PBEsol predicts that Ba2SnTiO6 [P4/mmm] (Pmmm prior to relaxation) (remark: doubtful: it includes the strain energy of another functional's geometry) has a heat of formation of -2.76 eV per atom.
SCAN gives Ni4N [P-43m] (remark: doubtful: it includes the strain energy of another functional's geometry) a heat of formation of 0.23 eV per atom.
PBE gives Ti3SiSe8 [C2/m] (remark: doubtful: it includes the strain energy of another functional's geometry) a heat of formation of -0.73 eV per atom.
PBEsol predicts that Ba2ZrTiO6 [P4/mmm] has a heat of formation of -3.29 eV per atom.
SevenNet-0+D3(BJ) (machine-learned potential) predicts that MgHg3O4 [Pm] has a heat of formation of -0.86 eV per atom.
MACE-MPA-0 (machine-learned potential) gives GaLuO3 [P63/mmc] a heat of formation of -2.54 eV per atom.
LDA predicts that Sr3Fe2O5Br2 [I4/mmm] (remark: doubtful: it includes the strain energy of another functional's geometry) has a heat of formation of -2.39 eV per atom.
MACE-MPA-0 (machine-learned potential) gives CsPt2S3 [R-3m] a heat of formation of -0.71 eV per atom.
r2SCAN predicts that YScInN3 [Cmmm] (remark: doubtful: it includes the strain energy of another functional's geometry) has a heat of formation of -1.33 eV per atom.
PBE+D3(BJ) gives VHf2S2Se4 [C2/m] (remark: doubtful: a missing or small moment may come from starting with too little spin, or none) a heat of formation of -1.15 eV per atom.
PBE gives NaCl-type GaP a heat of formation of -0.02 eV per atom. Measurements on GaP (F-43m) find a formation enthalpy of -103.8 kJ/mol (from red phosphorus).
PBE predicts that PbTi2SnO6 [P4/mmm] has a heat of formation of -2.20 eV per atom.
PBE predicts that NiCu2Al [P2/m] has a heat of formation of -0.24 eV per atom.
vdW-DF-cx predicts that TaRuO4 [P21/c] (remark: doubtful: it includes the strain energy of another functional's geometry) has a heat of formation of -2.13 eV per atom.
LDA gives BiVS4 [P-6m2] (remark: doubtful: it includes the strain energy of another functional's geometry) a heat of formation of -0.36 eV per atom.
r2SCAN+rVV10 predicts that MoReS3Se [P3m1] (remark: doubtful: it includes the strain energy of another functional's geometry) has a heat of formation of -0.64 eV per atom.
PBE predicts that GeZr2TiO8 [C222] (remark: doubtful: it includes the strain energy of another functional's geometry) has a heat of formation of -2.83 eV per atom.
PET-MAD-S 1.6 (machine-learned potential) predicts that Hf2MoCN2 [P3m1] has a heat of formation of -1.27 eV per atom.
PBE+D3(BJ) gives Sb2TeSe [P3m1] a heat of formation of -0.17 eV per atom.
PBE gives CoPd [P3m1] a heat of formation of 0.07 eV per atom.
LAK predicts that Sb2AlFeO6 [Pmm2] (remark: not the ground state; doubtful: it includes the strain energy of another functional's geometry) has a heat of formation of -1.88 eV per atom.
SevenNet-0 (machine-learned potential) gives ZrTiO4 [Pmc2_1] a heat of formation of -3.13 eV per atom. Experiment gives ZrTiO4 (Pbcn) a formation enthalpy of -2024.1 kJ/mol (298 K).
LDA predicts that ψ-Au3In2 (remark: doubtful: it includes the strain energy of another functional's geometry) has a heat of formation of -0.17 eV per atom.
PET-MAD-S 1.6 (machine-learned potential) gives In7Bi [P-6m2] a heat of formation of 0.03 eV per atom.
PBE gives Ca2ZrSnO6 [I4/m] a heat of formation of -2.71 eV per atom.
r2SCAN gives La2In2N3F3 [Pm] a heat of formation of -1.94 eV per atom.
PBEsol predicts that LiTaO3 [P4/mbm] has a heat of formation of -2.70 eV per atom. In experiments on LiTaO3 (rhombohedral, R3c), the formation enthalpy is -1416 kJ/mol, or -2.935 eV/atom (powder, 298 K, oxide melt solution calorimetry with thermochemical cycle).
PBE gives PbSiO3 [Pm-3m] a heat of formation of -1.77 eV per atom. In the lab, PbSiO3 (phase not stated) shows a formation enthalpy of -1145.7 kJ/mol, or -2.3749 eV/atom (298 K).
PBEsol+D3(BJ) gives Ga7PAs5Sb [R3m] (remark: doubtful: it includes the strain energy of another functional's geometry) a heat of formation of -0.23 eV per atom.
PBE predicts that InGa4P5 [I-4] (remark: doubtful: it includes the strain energy of another functional's geometry) has a heat of formation of -0.36 eV per atom.
rev-vdW-DF2 gives InAgO [Pma2] a heat of formation of -0.44 eV per atom.
RPBE gives Pb4Nb2O9 [P-3m1] (remark: doubtful: it includes the strain energy of another functional's geometry) a heat of formation of -1.67 eV per atom.